SrAg2Si2 (space group I4/mmm), at 3 GPa by PBEsol → average DOS within approximately ±0.2 eV of the Fermi level 0.286 states/eV per atom
ZrWMo2N4 (space group #10), ε_biax = +2% in the (010) plane, all other strains zero by PBEsol → average DOS within approximately ±0.2 eV of the Fermi level 0.470 states/eV per atom, energy difference ΔE with respect to the unstrained lattice 21.09 meV per atom, average in-plane normal stress (+ tensile, − compressive) 15.88 GPa
CoPt2Ni (space group #47) by EAM (force field) → lowest Γ-point phonon frequency excluding acoustic modes (imaginary reported as negative) 72.95 cm-1
FeNiB2 (space group #26), [010] axis strained uniaxially by +1.6% by PET-OMat-S (machine-learned potential) → atomic volume 8.0 A^3/atom
NaLaHf2O6 (space group Pmm2) by HSE06@PBE → calculated energy band gap 5.58 eV
Ta5VC6 (space group #164), [11-20] axis strained uniaxially by -1.5% by PBE → average DOS within approximately ±0.4 eV of the Fermi level 0.364 states/eV per atom, energy difference ΔE with respect to the unstrained lattice 3.829 meV per atom, σ (uniaxial, tension positive) -7.332 GPa
In2GaNAs2 (space group #156), under an applied pressure of 1.5 GPa by PBE → atomic volume 22.8 A^3/atom
W2Mo2S7Se, nanosheet, +2% in-plane biaxial strain by HSE06 → calculated energy band gap 1.79 eV
YTiO3 (space group #221) by LDA → bulk modulus B 226 GPa; vs experiment: YTiO3 (orthorhombic perovskite (GdFeO3 type), Pnma): bulk modulus = 163 GPa (295 K, synchrotron powder XRD in diamond-anvil cell)
Li2AlGa2As (space group P3m1) by PBEsol → atomic volume 17.9 A^3/atom
Ga2AlAs3 (space group #44), [010] axis strained uniaxially by +1.6% by PBE+D3 → conduction-band effective mass 0.05 m0
BaZrSi2O7 (space group #74) by PBE → directional harmonic mean hole mass ⟨1/m_h*⟩⁻¹ 1.133 m0
rock-salt CsI by PBEsol → relative permittivity ε_r (electronic contribution, averaged over directions) 2.877, n_avg (long-wavelength limit, mean over directions) 1.696, double refraction (n_e − n_o) 0.000; vs experiment: CsI (CsCl type, Pm-3m): electronic permittivity = 3 (infrared reflectivity oscillator fit); CsI (Pm-3m): refractive index = 1.7572 (at 1000 nm, 293 K)
B2 LuHg by PET-MAD-S 1.6 (machine-learned potential) → bulk modulus B 76 GPa
AuBSi (space group #194) by LDA → atomic volume 13.5 A^3/atom
ZrOS (space group #115), under an applied pressure of 5 GPa by PBEsol → atomic volume 16.8 A^3/atom; vs experiment: ZrOS (P213) at ambient pressure: volume = 15.40 Å³/atom (diffraction)
W2MoGe3Si3 (space group #107), biaxial ε_∥ = -1%, (001) plane by WC → average DOS within approximately ±0.2 eV of the Fermi level 0.185 states/eV per atom
TiIrNi2Si8 (space group #65) by PET-OMat-S (machine-learned potential) → bulk modulus B 139 GPa
CaH2 (space group #136) by PBEsol → atomic volume 15.2 A^3/atom; vs experiment: CaH2 (Pnma): volume = 11.98 Å³/atom (diffraction)
SrCaTi2O6 (space group #121), biaxial ε_∥ = -2.4%, (001) plane by r²SCAN → lowest Γ-point phonon frequency excluding acoustic modes (imaginary reported as negative) -109.5 cm-1, relative permittivity ε_r (electronic contribution, averaged over directions) 5.638, n_avg (long-wavelength limit, mean over directions) 2.374, double refraction (n_e − n_o) -0.026
SmMn6Ge4Si2 (space group #191) by PBE → unit-cell edge length a 5.151 Å, cell parameter along the c axis 8.144 Å
NiIn3 (space group #221) by PET-OMat-S (machine-learned potential) → lowest Γ-point phonon frequency excluding acoustic modes (imaginary reported as negative) -57.39 cm-1
elpasolite Cs2KInF6 (space group #225) by PBE → crystal density 4.197 g/cm³, ⟨d_NN⟩ 2.410 Å, unit-cell edge length a 9.453 Å, mean distance d_avg of the 6 nearest atoms from the K site 2.614 Å
Pt4InGa (space group #187) by LDA → calculated energy band gap 0.00 eV
CsPbBr3 (space group Pm-3m), on the lattice of CsHgBr3 by PBE → conduction-band effective mass 0.16 m0
GaTe, nanosheet, +2% in-plane biaxial strain by PBEsol (remark: without LO-TO splitting) → ω_max(Γ) 282 cm-1
Pb3Sn2S5 (space group C2/m) by rSCAN (remark: doubtful: it includes the strain energy of another functional's geometry) → formation energy from the elements -0.57 eV atom⁻¹
AgGaOS (space group P3m1) by PW91 (remark: doubtful) → mean carrier speed at the Fermi energy 2.517 10⁵ m/s
LuIn2GaO6 (space group #146) by MACE-MPA-0+D3(BJ) (machine-learned potential) (remark: without LO-TO splitting) → ω_max(Γ) 605 cm-1
Pb3GeSSe2Te, nanosheet by PBE (remark: doubtful) → EA 3.49 eV
Pd2GaAl3 (space group #42) by PET-OMat-S (machine-learned potential) → Hill shear modulus 15.98 GPa, aggregate Young's modulus Y (VRH) 45.45 GPa
In3P2Sb (space group P3m1) by LDA (remark: doubtful: the k-mesh, or the interpolation on it, may be too coarse) → v_L (polycrystal) 4.061 km s⁻¹, isotropic aggregate V_S 1.978 km s⁻¹, Debye characteristic temperature from elastic data 218.9 K